Simulation summary

formula & space group & case & functional & remark & result & experiment \\
\hline
NaGaO2 & R-3m, no. 166 & - & r2SCAN+rVV10 & - & atomic volume 10 Å3/atom & NaGaO2 (Pna21): volume 13.12 Å³/atom (diffraction) \\
RbY5Te14 & P21/m & - & HSE & - & calculated bandgap 0.6 eV & - \\
AgTaWO6 & R3 & - & HSE & - & calculated smallest direct band-gap energy Eg,dir 3.38 eV; calculated E_gap with SO coupling 3.18 eV; density ρ 8.11 g/cc; decomposition energy ΔEd (compound minus competing phases) 38 meV per atom & - \\
Y2TeO6 & P42/mnm, no. 136 & - & r²SCAN & - & density ρ 5.44 g/cc; decomposition energy ΔEd (compound minus competing phases) 74 meV per atom; cohesive energy (E_coh) 5.78 eV/atom & - \\
PdPtCdPb & Cmcm, no. 63 & (151) face & r²SCAN & - & work function Φ 4.4 eV & - \\
La3Ir2Zn & Pnma, no. 62 & - & r²SCAN & - & density ρ 9.43 g/cc; decomposition energy ΔEd (compound minus competing phases) 24 meV per atom; cohesive energy (E_coh) 5.25 eV/atom; Fermi-level density of states 0.80 per eV per atom & - \\
Ru2HfAl & Fm-3m, no. 225 & (210) face & r²SCAN & - & surface formation energy 2.5 J m-2 & - \\
MgBeTe2 & Pmc21 & - & r2SCAN+rVV10 & - & K0 48 GPa & - \\
CdBe4Te5 & P21, no. 4 & (20-1) face & r2SCAN+rVV10 & - & VBM depth below vacuum 5.5 eV & - \\
K4Li2Ba3Mg3H18 & P-3m1, no. 164 & - & r2SCAN+U ΔSCF, scaled to measurement & in a strongly distorted host & est. first 4f-to-5d transition energy of Ce(III) in absorption 2.35 eV & - \\
Sc3In3Se4S2 & Cmcm, no. 63 & (001) face & r2SCAN+rVV10 & - & surface formation energy 0.2 J m-2 & - \\
CuSiO3 & Pmma, no. 51 & - & r2SCAN+U+rVV10 & - & formation energy per atom -2.1 eV/atom & - \\
GeNbO3F & P21/c, no. 14 & (100) face & r2SCAN+rVV10 & - & VBM depth below vacuum 7.0 eV & - \\
SmAl4C3N & P-3m1, no. 164 & - & r²SCAN & 4f moments left out & magnetic moment 0.0 μB per atom & - \\
Co2FeSi & F-43m, no. 216 & - & r²SCAN & - & modulus of elasticity in shear 92 GPa; Young's modulus 240 GPa & - \\
rock-salt ZrC & - & dilute Cu dopant & LDA & - & dilute heat of solution of Cu 1.74 eV; ΔH_sol(Cu) at saturation 1.80 eV; volume change per Cu solute atom 9.3 Å3; solution enthalpy difference (at saturation minus from the element) 0.06 eV & - \\
KBiSe2 & Fd-3m, no. 227 & - & r²SCAN & - & r2SCAN high-frequency relative permittivity 8.47 & - \\
La6MgAl3AsSe13 & P3, no. 143 & - & r²SCAN & - & K0 48 GPa & - \\
ordered Mg0.5Zn0.5Sn0.5Ge0.5N2 & Pc, no. 7 & N vacancy & the study of a defect in DD-RSH-CAM (on r2SCAN's structures) & - & EC − ED (DD-RSH-CAM) 0.13 eV; depth of the deepest anion vacancy level from the nearest band edge (DD-RSH-CAM) 0.65 eV & - \\
K2NaSrCaY3Mn4O16 & P-1, no. 2 & - & r²SCAN & - & surface energy weighted by Wulff facet area fractions 0.61 J m-2; proportion of the equilibrium particle surface occupied by the dominant facet type 65 %; equilibrium morphology flatness 3.25; elongation ratio of the Wulff shape 1.07; sphericity (Wulff construction) 0.69; formation energy of a 5 nm nanoparticle -2.612 eV/atom & - \\
MgZn2BeTe4 & Pmn21, no. 31 & carriers: holes & HSE06 with spin-orbit coupling where it matters, at 300 K & - & HSE06 density-of-states hole mass mdh 0.51 m₀ & - \\
Y3Si4 & Cmcm & - & r2SCAN+rVV10 & - & magnetic moment 0.0 μB per atom & - \\
Y3Si6N11 & P4bm, no. 100 & - & HSE & - & calculated smallest direct band-gap energy Eg,dir 4.38 eV; density ρ 4.13 g/cc; decomposition energy ΔEd (compound minus competing phases) -47 meV per atom & - \\
TaRu7 & P-6m2, no. 187 & - & r²SCAN & - & formation energy per atom -0.1 eV/atom & - \\
HgAl2S4 & P-42c, no. 112 & - & r2SCAN+rVV10 & - & magnetic moment 0.0 μB per atom & - \\
BaHfS3 & Pnma & neutral S vacancy & r²SCAN & - & vacancy-induced Δμ_tot 0.00 μB & - \\
FeO & C2/c, no. 15 & - & r2SCAN+U & - & formation energy per atom -1.4 eV/atom & FeO (Fm-3m): formation enthalpy -272 kJ/mol \\
ordered Ge0.5Si0.5Se2 & P-42m, no. 111 & - & r2SCAN+rVV10 & - & formation energy per atom -0.4 eV/atom & - \\
USc6C6 & R-3, no. 148 & He interstitial & r²SCAN & - & single-atom helium binding energy in the host -0.41 eV; excess volume of the cell with one added He atom over the pristine cell 1.4 Å3; Δμ_tot of the cell upon incorporation of a single He atom 0.00 μB & - \\
LaAg2Cd8Sn & I41/amd, no. 141 & (100) face, slab: large & RPBE & relaxed again to a volume 8% larger than its try's & H adsorption energy (RPBE) 0.09 eV; ΔE_CO* (RPBE) -0.57 eV; RPBE adsorption energy of H relative to that of CO 0.66 eV & - \\
Ni3AuN & Pm-3m, no. 221 & (111) face & r²SCAN & - & surface formation energy 1.8 J m-2 & - \\
La3Y2Al3O12 & Ia-3d, no. 230 & - & r²SCAN & - & density ρ 5.27 g/cc; decomposition energy ΔEd (compound minus competing phases) 47 meV per atom; cohesive energy (E_coh) 6.88 eV/atom & - \\